Computed values

iron distannide (FeSn<sub>2</sub>) (I4/mcm) by r2SCAN → volume 19.2 Å³ per atom; vs experiment: volume 18.92 Å³/atom (295 K, diffraction)
C2/c Nb<sub>2</sub>O<sub>5</sub>(001)/Pmc2<sub>1</sub> AlGaN<sub>2</sub>(010) [wurtzite (10-10)] stack, fit 2 by r2SCAN+rVV10 → work of separation 0.808 J/m², shortest distance across 1.90 Å, interface dipole 0.872 eV
I4/mmm ZrH<sub>2</sub>(101)/Fdd2 Ba<sub>3</sub>P<sub>4</sub>(100) stack, fit 3 by r2SCAN+rVV10 → shortest distance across 2.19 Å
PtSTe/BiBrTe heterobilayer by HSE06 with r2SCAN's spin-orbit shift → computed lower sheet's gap 1.41 eV, computed upper sheet's gap 1.23 eV
film of Fm-3m BaF<sub>2</sub>(110) on R-3m TlBiS<sub>2</sub>(10-14) by r2SCAN+rVV10 with HSE06 band edges → valence offset (film less substrate) -4.78 eV, conduction offset (film less substrate) 3.66 eV
Ti on CdSe(000-1) by r2SCAN → interface energy -1.39 J/m²
D022 niobium trialuminide by r2SCAN → volume 15.8 Å³ per atom
P63/mmc Zr(0001) on P21/c As2S3(010) by r2SCAN+rVV10 with HSE06 band edges (remark: this method failed a lab check: a barrier's change between two metals on one substrate) → electron barrier 1.42 eV, hole barrier 1.29 eV
P6/mmm ThNi<sub>2</sub>(0001)/F-43m BeS(111)B stack by r2SCAN+rVV10 → shortest distance across 2.29 Å, interface dipole -0.162 eV
P solute in Cu at 800 K by r2SCAN → free energy of segregation to grain boundaries -0.831 eV, segregation energy at the deepest site -1.05 eV, volume added per dissolved atom 1.30 Å³
C2/m TaAs2(20-1) on I4/mmm CaO2(001) by r2SCAN+rVV10 with HSE06 band edges (remark: this method failed a lab check: a barrier's change between two metals on one substrate) → electron barrier 3.40 eV, hole barrier 1.71 eV
film of I-42d CdGeAs<sub>2</sub>(100) on Fd-3m ZnGa<sub>2</sub>O<sub>4</sub>(100) by r2SCAN+rVV10 with HSE06 band edges → valence offset (film less substrate) 3.07 eV, conduction offset (film less substrate) -0.896 eV